Computed values

Q: What does DFT (r2SCAN) give for TmFePd₆ (space group P4/mmm)?
A: The shear modulus of elasticity is 60 GPa and the elastic modulus (E) is 160 GPa.

Measurements on HfO2 (P21/c) find a band gap of 5.9 eV.
Q: What does r²SCAN+rVV10 give for HfO₂ (space group Pbcn)?
A: The calculated band gap is 5.33 eV.

Task: estimate the r²SCAN+DMFT at 600 K, paramagnetic result for In3CrO6 (space group R-3).
Answer: largest single-axis instantaneous local moment from dynamical mean-field theory 3.06 μ_B, largest long-lived local moment along one axis in paramagnetic DMFT 2.93 μ_B and PM-phase electronic gap within DMFT 2.1 eV

Task: estimate the DFT (r2SCAN) result for Be₄SiN₄ (space group Cm).
Answer: volume 7.5 Å3/atom

Task: estimate the the learned potential PET-MAD, at its own relaxed structure and not DFT's result for MgPtP2 (space group P21).
Answer: volume V after geometry optimisation with a machine-learned force field 19.03 Å3/atom, ML-potential energy of formation for structures optimised with the same potential -0.669 eV/atom and ML-potential decomposition energy (negative if stable, all structures relaxed with the same potential) 150 meV/atom

Task: estimate the PBE0 result for Li₂BaCl₄ (space group I422).
Answer: magnetic moment per atom 0.00 μB/atom

Task: estimate the r²SCAN+rVV10 result for BiSc₂Se₅ (space group P1̄).
Answer: ΔE_f -1.33 eV/atom

Q: What does r²SCAN+U+rVV10 give for Mg₂MnSnO₆ (space group R3̄)?
A: The ΔE_f is -2.37 eV/atom.

Task: estimate the DFT (r2SCAN) result for the (130) surface of Cr3GeC (space group Cmcm).
Answer: surface energy σ 1.51 J/m2

In the lab, MgSe (zincblende, F-43m) shows a band gap of 4.0 eV.
Task: estimate the DFT (r2SCAN) result for MgSe (space group Fm-3m).
Answer: calculated E_g^dir 2.94 eV

Q: What does DFT (r2SCAN) give for NiBe₃O (space group P4̄m2) (remark: the magnetic order is undecided)?
A: The max. atomic moment is 0.11 μ_B, the saturation magnetisation μ_0M_s is 0.01 T, the Fermi-level spin polarization magnitude is 4 % and the energy of the lowest non-ferromagnetic order relative to the ferromagnetic state is 0.0 meV per magnetic atom.

Task: estimate the DFT (r2SCAN) result for GdAsO3 (space group P63/mmc).
Answer: ΔE_f -2.21 eV/atom

Task: estimate the DFT (r2SCAN) result for Sc₃O₄ (space group C2/m).
Answer: crystallographic density D_x 3.93 g/cm3, E_hull (compound itself excluded from the hull) 83 meV/atom and energy of cohesion 6.94 eV/atom

Q: What does r²SCAN+U give for Fe₃TiO₅F₃ (space group Pm)?
A: The bulk modulus K is 164 GPa.

Q: What does DFT (r2SCAN) give for MgFe₃Ni₄Sb₄ (space group P4̄3m)?
A: The ΔE_f is -0.17 eV/atom.

Task: estimate the DFT (r2SCAN) result for the (0001) surface of Nb2B3S (space group P-3m1).
Answer: surface energy σ 0.04 J/m2